Sc2Te2ClI (space group P3m1); PBE+D3(BJ); elastic stiffness coefficient c13: 10.90 GPa; elastic stiffness coefficient c33: 30.06 GPa; elastic stiffness coefficient c44: 9.76 GPa; Poisson's ratio (Voigt–Reuss–Hill average): 0.240
hexagonal-diamond Ge (space group No. 194); r²SCAN; elastic stiffness coefficient c44: 44.64 GPa; Poisson's ratio (Voigt–Reuss–Hill average): 0.194; Vickers hardness HV from an empirical formula: 8.314 GPa; longitudinal sound speed in the polycrystalline material: 5.241 km/s; transverse elastic wave velocity in the polycrystal: 3.228 km/s; Debye temperature derived from elastic moduli: 373.8 K [experiment: Ge (Fd-3m): Knoop hardness = 7.65 GPa, longitudinal speed of sound = 5.41 km/s, transverse speed of sound = 3.26 km/s; Ge (diamond cubic, Fd-3m): Poisson's ratio = 0.278 (125 to 375 K); Ge (phase not stated): Debye temperature = 374 K (low-temperature value)]
alpha-Si3N4 (space group No. 159), -1.5% (0001) biaxial strain; PBEsol; unit-cell edge length a: 7.657 Å; c-axis length: 5.686 Å; mass per unit volume: 3.227 g/cm^3; mean distance to the closest neighbouring atom: 1.722 Å; minimum first-shell distance around N: 1.716 Å; maximum first-shell bond length around nitrogen: 1.746 Å [experiment: unstrained Si3N4 (α, P31c): a = 7.75, c = 5.618 Å, density = 3.2 g/cm³ (300 K)]
Sn3Se5S, sheet; PBE; unit-cell edge length a: 6.640 Å; mean distance to the closest neighbouring atom: 2.682 Å; height difference Δz between the highest and lowest atoms: 3.204 Å
LuLaO3 (space group No. 156), +2% uniaxial deformation along [0001]; PBE0@PBE (remark: doubtful: the k-points may have missed a band edge, or a crossing of bands); calculated band gap: 6.79 eV [experiment: unstrained LuLaO3 (perovskite, Pnma): optical gap = 5.6 eV]
ice VIII (H2O); revPBE+D3; average volume per atom: 5.7 Å³ per atom [experiment: volume = 6.20 Å³/atom (diffraction)]
TaW3S8 (space group No. 187); PBE; average DOS within approximately ±0.4 eV of the Fermi level: 0.171 states/eV per atom
ordered Mg0.5Zn0.5O (space group No. 156); PBE; compression modulus: 121 GPa